When BiMg2Te2 (P-3m1) is calculated with r2SCAN+rVV10, the heat of formation is -0.74 eV per atom.
When RbGd2CuO4 (P-3m1) is calculated with r2SCAN+U+rVV10, the largest atom-resolved magnetic moment is 6.85 μ_B, the magnetization is 0.00 T and the ferromagnetic stabilization energy relative to the lowest competing magnetic order is -4.7 meV per magnetic atom.
When the (1 0 0) ordered HgIn0.5GaAl0.5S4 surface (P-4) is calculated with r2SCAN+rVV10, the electron affinity (semilocal DFT) is 5.03 eV and the semilocal ionisation potential IP = E_vac − EV is 7.12 eV.
When Sc5MgCu4 (P4/m) is calculated with DFT-r2SCAN, the G is 28 GPa and the tensile modulus is 74 GPa.
When the (001) surface of Cr12Ge6O27Cl4F2 (C2) is calculated with r2SCAN+U+rVV10, the ionization potential (IP) is 7.39 eV.
When Si2TeO7 (Pa-3) is calculated with DFT-r2SCAN, the magnetic moment per atom is 0.00 μ_B/atom.
We ran DFT-r2SCAN on Mo6Os7Ir2N3 (Cm) and found that its magnetic moment per atom is 0.00 μ_B/atom.
We ran DFT-r2SCAN on Y3ZrO6 (R-3) and found that its heat of formation is -3.68 eV per atom.
When Li4Sr2LuAlSiN6 (Cm) is calculated with HSEsol, the heat of formation is -1.09 eV per atom.
When a neutral vacant Pb site in CaPb2MgO6 (R3) (Pb-rich) is calculated with DFT-r2SCAN, the energy of formation is 6.27 eV.
When AlV2Se4 (Fd-3m) is calculated with r2SCAN+rVV10, the heat of formation is -1.00 eV per atom.
When TlV3O9 (C2/c) is calculated with DFT-r2SCAN, the G is 15 GPa and the tensile modulus is 37 GPa.
We ran DFT-r2SCAN on GaSn2Bi (I-42d) and found that its theoretical density is 6.33 g/cm³, its energy above the convex hull of competing phases is 50 meV/atom, its atomization energy per atom is 2.87 eV per atom and its DOS at the Fermi level is 0.09 per eV per atom.
We ran HSE06+D3 on AlAsS4 (P21/c) and found that its heat of formation is -0.49 eV per atom.
When the (0001) surface of Na2Ba4C12H7 (P-6m2) is calculated with r2SCAN+rVV10, the surface energy γ is 0.39 J m⁻².
We ran DFT-r2SCAN on CrTiN2 (R-3m) and found that its theoretical density is 5.78 g/cm³, its energy above the convex hull of competing phases is 30 meV/atom, its atomization energy per atom is 5.81 eV per atom and its DOS at the Fermi level is 0.25 per eV per atom.
When NaSi13C12H9 (P1) is calculated with DFT-r2SCAN, the G is 36 GPa and the tensile modulus is 88 GPa.
When ordered Cs0.5K0.5Ge (P23) is calculated with DFT-r2SCAN, the heat of formation is -0.29 eV per atom.
We ran DFT-HSE06 on Rb5Ti4O6F9 (C2/c) and found that its heat of formation is -3.13 eV per atom.
We ran r2SCAN+rVV10 on the (001) surface of Ti5Fe2Ru8Sn2Si3 (C2/m) (no spin) and found that its electron work function is 3.98 eV.
When the (112) surface of YThSi2 (Cmcm) is calculated with DFT-r2SCAN, the surface energy γ is 1.29 J m⁻².
When ScH2I (P-3m1) is calculated with DFT-r2SCAN, the heat of formation is -0.82 eV per atom.
When KReO3 (Cmmm) is calculated with DFT-r2SCAN, the magnetic moment per atom is 0.00 μ_B/atom.
When potassium tellurate(IV) (P-3) is calculated with r2SCAN+rVV10, the V/N is 19.5 Å^3/atom. Experimentally, it has a volume of 20.11 Å³/atom (diffraction).